Formula  Space group  Case  Theory  Remark  Result  expt.
BeCd3S2Te2  R3m  -  HSE06  -  theoretical lowest direct bandgap 1.005 eV  -
C4H8N10O8  P-1  -1.6% biaxial strain in the (010) plane  HSE06+D3(BJ)  -  theoretical lowest direct bandgap 3.757 eV  -
TlPbGeO3F  P-6m2  at 5 GPa  LAK  -  theoretical lowest direct bandgap 3.239 eV  -
Ba3W2O9  R-3m  at 6 GPa  DSH  -  theoretical lowest direct bandgap 5.116 eV  -
corundum-type Mg4Ta2O9  -  P-3c1 order with 67% unlike pairs  HSE06  -  theoretical lowest direct bandgap 5.585 eV  -
C10H8I2N2Pt  C2/c  -  optB88-vdW  -  theoretical lowest direct bandgap 1.583 eV  -
karrooite (MgTi2O5)  Cmcm  -0.8% biaxial strain in the (010) plane  HSE06  -  theoretical lowest direct bandgap 4.481 eV  unstrained MgTi2O5 (Cmcm): band gap 3.6 eV (298 K)
BaCu2O2  I4_1/amd  on the lattice of SrCu2O2  HSE06  -  theoretical lowest direct bandgap 2.588 eV  -
C7H11NO5  P-1  -  HSE06+D3(BJ)  doubtful: the cell may not be fully relaxed  theoretical lowest direct bandgap 3.936 eV; hole effective mass (harmonic mean over directions) 6.711 m0  -
PN2Cl5  P1  at 1.5 GPa  HSE06+D3  -  theoretical lowest direct bandgap 4.509 eV; hole effective mass (harmonic mean over directions) 3.438 m0  -
CH6N3O4Re  P-1  -  DD-RSH-CAM+SOC  -  theoretical lowest direct bandgap 6.922 eV; median photon energy hν for optical transitions 12.06 eV  -
columbite-type SnO2  -  -4.5% biaxial strain in the (100) plane, other dimensions held  HSE06  -  theoretical lowest direct bandgap 4.029 eV; hole effective mass (harmonic mean over directions) 1.467 m0; median photon energy hν for optical transitions 12.17 eV  SnO2 (Pbcn): band gap 3.74 eV (film, optical transmission)
C10H22MgN4O16P4  P-1  at 4 GPa  HSE06+D3(BJ)  -  theoretical lowest direct bandgap 5.606 eV  -
Tl2InBr4Cl  I4mm  on the lattice of Cs2InBr4Cl  CAM-B3LYP  -  theoretical lowest direct bandgap 6.741 eV  -
ZrOsCoGa  F-43m  on the lattice of ZrFeCoGa  HSE06  doubtful  theoretical lowest direct bandgap 0.622 eV  -
Zr3PtS6Se2  P3m1  -1.5% biaxial strain in the (0001) plane  mTASK  -  theoretical lowest direct bandgap 1.678 eV  -